First-principles data

| compound | space group | case | theory | result | observed |
|---|---|---|---|---|---|
| Sc2O2S | P-3m1, no. 164 | [0001] axis strained uniaxially by -3% | DFT-HSE06 | calculated lowest direct bandgap 4.052 eV | - |
| SO2 | C2/c, no. 15 | - | DD-RSH-CAM | calculated lowest direct bandgap 4.614 eV | - |
| LaInO3 | P6_3/mmc, no. 194 | [11-20] axis strained uniaxially by -3% | DFT-HSE06 | calculated lowest direct bandgap 3.993 eV; strain energy 6.429 meV atom⁻¹; axial stress under uniaxial loading (tensile positive) -4.402 GPa | - |
| ZrTiHfS6 | Cm, no. 8 | - | HSE06+D3(BJ) | calculated lowest direct bandgap 1.110 eV; hole effective mass (harmonic mean over directions) 0.551 m₀ | - |
| Cd2Pb2ZnSe5 | R3m, no. 160 | keeping the Cd2Hg2ZnSe5 lattice | optB86b-vdW | calculated lowest direct bandgap 1.212 eV | - |
| Sr2AlAsO6 | Fm-3m, no. 225 | [111] axis strained uniaxially by -1% | TASK | calculated lowest direct bandgap 3.157 eV | - |
| zincblende CdSe | - | uniaxial strain ∥ [110]: +3%, transverse dimensions constant | DFT (LDA) | calculated lowest direct bandgap 0.259 eV | unstrained CdSe (zincblende, F-43m): band gap 1.68 eV (300 K, direct) |
| MgZnS2 | I4_1/amd, no. 141 | - | DD-r²SCANH | calculated lowest direct bandgap 2.674 eV | - |
| InGaAl2N4 | Pmm2, no. 25 | - | DD-r²SCANH | calculated lowest direct bandgap 3.556 eV | - |
| YSF | Pnma, no. 62 | keeping the LaSF lattice | DFT-r2SCAN | calculated lowest direct bandgap 3.401 eV | - |
| ZnSnF6 | R-3, no. 148 | -1.5% (0001) biaxial strain | vdW-DF-cx | calculated lowest direct bandgap 3.903 eV | - |
| Ba2CaWO6 | I4/m | - | LAK | calculated lowest direct bandgap 3.402 eV | optical gap 3.6 eV (at room temperature, from the onset of optical absorption) |
| TiSn3SSe7 | P3m1, no. 156 | - | HSE06+D3(BJ) | calculated lowest direct bandgap 0.959 eV; hole effective mass (harmonic mean over directions) 0.675 m₀ | - |
| SrTiSi2O7 | Cmcm, no. 63 | - | HSE12 | calculated lowest direct bandgap 6.407 eV | - |
| InGa2AlAs4 | P-42m, no. 111 | - | r²SCAN-L | calculated lowest direct bandgap 0.709 eV | - |
| SrPb5Te6 | C2/m, no. 12 | - | DFT-HSE06 | calculated lowest direct bandgap 1.573 eV | - |
| Cd4S3Se | I4/mmm, no. 139 | uniaxial strain ∥ [100]: +2%, transverse dimensions constant | r²SCAN-L | calculated lowest direct bandgap 1.007 eV | - |
| BaAg2SnS2Te2 | C2, no. 5 | - | r²SCAN+SOC | calculated lowest direct bandgap 0.851 eV | - |
| LaLuO3 | P6_3/mmc, no. 194 | keeping the LaScO3 lattice | HISS+SOC | calculated lowest direct bandgap 5.675 eV | unstrained LaLuO3 (perovskite, Pnma): optical gap 5.6 eV |
| LaAgOSe | P4/nmm, no. 129 | [001] axis strained uniaxially by -1% | DFT (LDA) | calculated lowest direct bandgap 1.047 eV | - |
| AgAuI2 | C2/m, no. 12 | - | B1WC | calculated lowest direct bandgap 3.506 eV | - |
| In2Al4P3As3 | P3m1, no. 156 | - | r²SCAN+SOC | calculated lowest direct bandgap 1.312 eV | - |
| CsNa2Sc3Se6 | Cm | - | DFT-PBEsol | calculated lowest direct bandgap 1.701 eV | - |
| LuScCu2O2Te2 | P4mm, no. 99 | - | DFT (LDA) | calculated lowest direct bandgap 1.104 eV | - |
| orthorhombic GeS | Pnma, no. 62 | shear strain of +3% between the [010] and [100] directions | BEEF-vdW | calculated lowest direct bandgap 1.445 eV | unstrained GeS (Pnma): smallest direct gap 1.6 eV (single crystal, room-temperature absorption) |
| Si2ZrTiO8 | Cmm2, no. 35 | - | GLLB-SC | calculated lowest direct bandgap 4.028 eV | - |
| Sc3InN4 | I4/mmm, no. 139 | under 6 GPa pressure | HSE03 | calculated lowest direct bandgap 1.565 eV | - |
| La2Pd2O5 | P42/m | +4.5% shear strain between [001] and [110] | r²SCAN50+SOC | calculated lowest direct bandgap 6.662 eV | - |
| Ba2MgCrO6 | Fm-3m, no. 225 | - | OFR2 | calculated lowest direct bandgap 0.539 eV | - |
| CdTl2SiSe4 | I-42m, no. 121 | - | DD-RSH-CAM+SOC | calculated lowest direct bandgap 1.349 eV | - |
| RbMgAuS2 | Cmme, no. 67 | - | GW (G₀W₀@PBE) | calculated lowest direct bandgap 3.221 eV | - |
| Ag2CdGeTe4 | I-42m, no. 121 | - | DFT-HSE06 | calculated lowest direct bandgap 0.570 eV | - |